DFT results

[r2SCAN+rVV10] Nb3WO8 [No. 65], +2% biaxial strain in the (010) plane: N(E) within ~0.4 eV of EF = 0.436 states/eV per atom
[GGA-PBE] MnFe2Pd2Ni7 [No. 25], +1.6% uniaxial strain along [010]: mean atomic volume = 12.1 Å³/atom
[GGA-PBEsol] HfZr2O6 [C2], +2.4% uniaxial strain along [100]: a-axis length = 10.92 Å, cell length b = 6.148 Å, length of lattice vector c = 6.695 Å, crystallographic density Dx = 3.375 g/cm3, mean nearest-neighbour (NN) spacing = 1.947 Å, min. O–1NN distance = 1.940 Å
[PET-MAD-S 1.6 (machine-learned potential)] MoW2Se9 [No. 65]: mean atomic volume = 31.5 Å³/atom
[PBE+D3(BJ)] demicheleite-(Cl) (BiSCl) [Pnma], at 3 GPa: theoretical minimum vertical band gap = 1.780 eV; vs measured: BiSCl (Pnma) at ambient pressure: band gap 1.89 eV (experimental value quoted from Springer Materials)
[rVV10] WMoTeSe3 [No. 1], +2% uniaxial strain along [001] (remark: doubtful: it relaxed to a cell whose proportions differ from the given one's by over 8%): mean atomic volume = 23.0 Å³/atom
[GGA-PBE] Mg2Hg2Se3Te [No. 8]: crystallographic density Dx = 5.567 g/cm3, mean nearest-neighbour (NN) spacing = 2.657 Å, a-axis length = 14.67 Å, cell length b = 4.444 Å, length of lattice vector c = 7.578 Å, ∠(a, c) of the conventional cell = 100.5 degrees
[r²SCAN] CdH2 [No. 225]: mean atomic volume = 10.8 Å³/atom
[MACE-MPA-0 (machine-learned potential)] NiAgPt2 [No. 123]: mean atomic volume = 15.0 Å³/atom
[WC] HfV [No. 221] (remark: not the ground state): magnetization M = 1.12 Bohr magnetons per atom
[GGA-PBEsol] Y2AuAgSb4 [No. 115]: heat of formation = -0.70 eV per atom
[GGA-PBE] ScTaB4 [Pmmm]: heat of formation = -0.89 eV per atom
[PET-OMAD-S (machine-learned potential)] Nb3AlC2 [No. 194]: heat of formation = -0.60 eV per atom
[LDA] antiperovskite Sc3BPb: mean atomic volume = 19.1 Å³/atom; vs measured: volume 19.75 Å³/atom (diffraction)
[GGA-PBEsol] Ti2WCN2 [Imm2]: mean atomic volume = 9.7 Å³/atom
[GGA-PBEsol] SrAl2B2O7 [R32]: heat of formation = -2.89 eV per atom